Simulation summary

compound & symmetry & case & theory & remark & result & measured \\
\hline
orthorhombic CrMn5GaGe & Amm2 & +5.4% shear strain between [001] and [010] & DFT-LDA & doubtful & total magnetic moment per atom 0.64 μ_B/atom & - \\
WS2 & P63/mmc & +2% biaxial strain in the (0001) plane, other dimensions held & vdW-DF-cx & - & calculated direct band gap 1.607 eV & unstrained WS2 (P63/mmc): smallest direct gap = 1.97 eV (spectroscopic ellipsometry) \\
trigonal Cd5PbS5Se & P3m1 & at 0.5 GPa & PBE+D3(BJ) & - & harmonic average of the effective mass of holes over crystal directions 0.405 m_0 & - \\
trigonal ZrSiC2 & P3m1 & P3m1 order with 38% unlike pairs & rSCAN & - & average electron effective mass 0.95 m_0 & - \\
orthorhombic TlSbS3 & Pnma & - & LAK & doubtful: so small a gap may close between the k-points & calculated bandgap energy 0.02 eV & - \\
orthorhombic MnS & Cmc2_1 & -1.5% uniaxial strain along [100] & DFT (PBEsol) & - & total magnetic moment per atom 0.00 μ_B/atom & - \\
tetragonal Ba3HfSn2O9 & P4/mmm & - & MACE-MPA-0 (machine-learned potential) & - & B_0 141 GPa & - \\
alpha-MgSO4 & - & - & DFT (PBEsol) & - & atomic volume 11.0 Å³ per atom & volume = 10.96 Å³/atom (4 K, diffraction) \\
orthorhombic YGaSb2 & C222_1 & - & PET-OMat-S (machine-learned potential) & - & formation enthalpy -0.59 eV per atom & - \\
monoclinic AlCl3 & C2/m & - & PBE+D3(BJ) & - & minimum distance from Al to its nearest neighbors 2.329 Å; maximum first-shell bond length around aluminum 2.330 Å & - \\
rhombohedral LaFeO3 & R-3c & no spin & DFT-LDA & - & near-Fermi-level density of states (DOS, window half-width ≈ 0.2 eV) 1.218 states/eV per atom & - \\
PbMnCl2I2 & - & sheet & PBEsol+U & doubtful & harmonic average of the effective mass of holes over crystal directions 0.994 m_0 & - \\